r2SCAN+D3(BJ) run on C6H18Cl4P2Si in P21/c, at 0.5 GPa finished: volume = 10 Å³/atom; vs observed: C6H18Cl4P2Si (P21/c) at ambient pressure: volume = 11.17 Å³/atom (120 K, diffraction)
mTASK run on BaTeWO6 in P3 finished: mean electron mass = 1.75 m_e
HSE06+D3 run on trigonal SnAl2MgO6 in P-3m1, no. 164 finished: volume = 11 Å³/atom
DFT-PBEsol run on monoclinic Tl2ScYSe4 in P2/m, no. 10 finished: mean electron mass = 0.71 m_e
PET-OMat-S (machine-learned potential) run on tetragonal CoLaSiP in P4/nmm, no. 129 finished: elastic constant C44 = 40.19 GPa, Poisson's ratio (Hill average) = 0.264, longitudinal speed of sound in a polycrystal = 5.355 km/s, transverse speed of sound in a polycrystal = 3.032 km/s, elastic Debye temperature = 377.4 K
SevenNet-l3i5 (machine-learned potential) run on TaTi3V6W2 in R-3m, R-3m order with 50% unlike pairs finished: transverse speed of sound in a polycrystal = 2.198 km/s, elastic Debye temperature = 296.7 K
HSE12s run on orthorhombic Pt8WNb3 in Immm, no. 71 finished: density of states within about 0.4 eV of the Fermi level = 0.341 states/eV per atom
DFT-r2SCAN run on trigonal Al2CrNb3B2 in P3m1, no. 156 finished: volume = 14 Å³/atom
PET-OMat-S (machine-learned potential) run on trigonal Al2FeV3C2 in P3m1, no. 156, (0001) biaxial strain, ε = +2% finished: energy relative to the unstrained cell = 9.062 meV/atom, mean in-plane stress, positive in tension = 5.990 GPa
Stillinger-Weber (force field) run on monoclinic ordered Hg0.5Zn0.5S0.75Te0.25 in Cm, no. 8 finished: volume = 25 Å³/atom
PET-OMat-S+D3(BJ) (machine-learned potential) run on trigonal VZrSnS6 in P3m1, no. 156 finished: elastic constant C44 = 13.34 GPa, Poisson's ratio (Hill average) = 0.242
DFT-r2SCAN run on orthorhombic ordered In0.2Ga0.8P0.4As0.6 in Imm2, no. 44, -4.5% (001) biaxial strain, out-of-plane dimension fixed finished: mean electron mass = 0.33 m_e
DFT-HSE06 run on hexagonal Hf5Mg in P-62m, no. 189 finished: calculated band gap = 0.0 eV
SCAN run on trigonal Mo4W2Nb3 in P-3m1, no. 164 (remark: doubtful: it includes the strain energy of another functional's geometry) finished: energy of formation = -0.1 eV/atom
DFT-r2SCAN run on La4ZnAg2Ga in R-3m finished: density = 6.873 g/cm³, mean distance to the nearest neighbour = 3.261 Å, lattice constant a = 5.365 Å, lattice constant c = 26.35 Å, mean distance from the Zn site to its 8 nearest neighbours = 3.293 Å
DFT-PBEsol run on tetragonal Sn2InNi9 in P4/mmm, no. 123 finished: density of states within about 0.4 eV of the Fermi level = 1.046 states/eV per atom, spin polarisation near the Fermi level = -5.54 %, largest spin moment on one atom = 0.075 μB
DFT-r2SCAN run on orthorhombic W5NbTa2 in Fmm2, no. 42 finished: calculated band gap = 0.0 eV
DFT-r2SCAN run on hexagonal Pt2Si3 in P6_3/mmc, no. 194, +0.5% strain applied along the [11-20] axis finished: lattice constant c = 12.01 Å, density = 9.893 g/cm³, mean distance to the nearest neighbour = 2.463 Å, shortest distance from Si to its first shell of neighbours = 2.420 Å, longest distance from Si to its first shell of neighbours = 2.743 Å, mean transverse strain = -0.194 %; vs observed: Pt2Si3 (P63/mmc): a = 3.841, c = 11.924 Å (film, X-ray diffraction)
RS-DDH run on tetragonal GaCd2AgTe4 in I-42m, no. 121 finished: calculated smallest direct gap = 1.089 eV
DFT-r2SCAN run on KNaTl2Cl8 in I-4, -2% uniaxial strain along [100] (remark: doubtful) finished: hole mass (harmonic mean over directions) = 2.152 m_e
DFT-r2SCAN run on rhombohedral platinum in R-3m, no. 166 finished: volume = 15 Å³/atom; vs observed: Pt (Fm-3m): volume = 15.08 Å³/atom (diffraction)
DFT-r2SCAN run on orthorhombic C2Cl4N3As in Cmcm, no. 63 (remark: doubtful: it includes the strain energy of another functional's geometry) finished: energy of formation = -0.1 eV/atom
MACE-MPA-0+D3(BJ) (machine-learned potential) run on LaAsO4 in I41/amd, -3% biaxial strain in the (001) plane finished: volume = 15 Å³/atom
MACE-MPA-0 (machine-learned potential) run on hexagonal InCoSc3 in P6_3/mmc, no. 194, -0.8% strain applied along the [1-100] axis finished: energy relative to the unstrained cell = 0.324 meV/atom, uniaxial stress, positive in tension = -0.633 GPa
r2SCAN+rVV10 run on Na2GeSSe2 in Cmc21, on the lattice of Ag2GeSSe2 finished: calculated band gap = 2.2 eV
DFT-PBEsol run on tetragonal IrPt9Mg2 in P4/mmm, no. 123 finished: volume = 15 Å³/atom
r2SCAN+rVV10 run on YTeS in Cm finished: calculated smallest direct gap = 1.428 eV
DFT-r2SCAN run on orthorhombic Al4Pt2NiRh in Imm2, no. 44, at the lattice parameters of RhNiCu2Al4 finished: mean distance to the nearest neighbour = 2.517 Å, mean distance from the Pt site to its first shell of neighbours = 2.627 Å
HISS+SOC run on rhombohedral In2PtGeO6 in R3, no. 146, +1.2% strain applied along the [0001] axis (remark: doubtful: the cell isn't fully relaxed) finished: calculated band gap = 1.2 eV
DFT (LDA) run on tetragonal Pb2TlF5 in I4/mmm, no. 139 finished: mean electron mass = 0.50 m_e
DFT-PBEsol run on LiMgCu12Al2 in Imm2, +0.8% biaxial strain in the (010) plane finished: density of states within about 0.4 eV of the Fermi level = 0.274 states/eV per atom, energy relative to the unstrained cell = 1.319 meV/atom, mean in-plane stress, positive in tension = 2.145 GPa
DFT-HSE06 run on tetragonal Cd2TeSO8 in P-4m2, no. 115 finished: calculated band gap = 3.9 eV